Benchmark for Eu2MgH6 (P-3m1)

### Lattice constant c
| source | value | notes |
|---|---|---|
| DFT (PBEsol) | 3.992 Å | calculated |
| measured | 4.101 Å | joint refinement of neutron and synchrotron powder diffraction |

### Lattice constant a
| source | value | notes |
|---|---|---|
| DFT (PBEsol) | 5.292 Å | calculated |
| measured | 5.506 Å | joint refinement of neutron and synchrotron powder diffraction |